Benchmark for C6H16N2S4W (P-1)

Volume
- lab: 11.14 Å³/atom (293 K, diffraction)
- calculated, r2SCAN+rVV10: 10.82 Å³/atom